Computed values

| Formula | Space group | Case | experimental value | Functional | Atomic volume [A^3/atom] |
|---|---|---|---|---|---|
| Ag2Se | P212121 | +0.75% biaxial strain in the (001) plane | unstrained Ag2Se (P212121): volume 19.80 Å³/atom (diffraction) | PET-MAD-S 1.6 (machine-learned potential) | 20 |
| Ba$_4$O$_6$Pd | R$\bar{3}$c | (10$\bar{1}$0) plane strained biaxially by +1.6% | - | DFT-r2SCAN | 18 |
| ordered Ge$_{0.25}$Si$_{0.75}$ | Imm2 | (010) plane strained biaxially by +1.5% | - | DFT (LDA) | 21 |
| BiHf$_6$Sb | P$\bar{6}$m2 | - | - | DFT-PBE | 22 |
| La2FeScO6 | P4/mmm | at 20 GPa | - | DFT-PBE | 11 |
| ordered Zr$_{0.25}$Ti$_{0.75}$MoSi$_2$ | C2 | - | - | DFT-PBEsol | 15 |
| GeO$_4$Ti | Pmmm | uniaxial strain ε = +2% along [100] | - | PET-MAD-S 1.6 (machine-learned potential) | 10 |
| CdCoSeTe | Cm | - | - | PET-OMat-S (machine-learned potential) | 28 |
| ordered Cd$_{0.75}$Zn$_{0.25}$Te | Pm | - | - | DFT-r2SCAN | 34 |
| O$_3$S$_3$W$_2$ | Cmmm | - | - | DFT-PBEsol | 19 |
| Ba$_2$F$_2$FeGaO$_4$ | I4/mmm | - | - | DFT-r2SCAN | 13 |
| B5P2As2Sb | I-4m2 | - | - | GFN1-xTB (tight binding) | 13 |
| Ba3ZrTi2O9 | P4mm | +2.25% biaxial strain in the (001) plane | - | rigid-ion Morse (force field) | 14 |
| C$_5$Ta$_3$W$_2$ | R$\bar{3}$m | pressure: 4 GPa | - | DFT-PBEsol | 11 |
| NbO$_7$ScSr$_3$ | I4mm | - | - | SevenNet-l3i5 (machine-learned potential) | 15 |
| MnB<sub>3</sub>C | P2<sub>1</sub>/c | - | - | DFT-PBE | 7 |
| O$_5$VW | Pmn2$_1$ | (001) plane strained biaxially by -2.4% | - | MACE-MPA-0 (machine-learned potential) | 13 |
| GeMn$_3$ | Pm$\bar{3}$n | uniaxial strain ε = -1% along [001] | - | DFT-PBEsol | 11 |
| Cr$_2$FeSe$_4$ | C2/m | (010) plane strained biaxially by -3% | - | DFT-r2SCAN | 15 |
| HfRuSi$_2$ | Pmma | - | - | SevenNet-l3i5 (machine-learned potential) | 16 |
| A-type O$_3$Y$_2$ | - | - | O3Y2 (Ia-3): volume 14.81 Å³/atom (diffraction) | PBE+D3(BJ)-ATM | 14 |
| AuGaTe$_2$ | R$\bar{3}$m | - | - | DFT-PBEsol | 24 |
| CoNi$_3$Si$_8$ | P4/mmm | - | - | DFT-r2SCAN | 13 |
| La$_2$LuO$_6$Y | P3m1 | (0001) plane strained biaxially by -1.5% | - | DFT-PBEsol | 14 |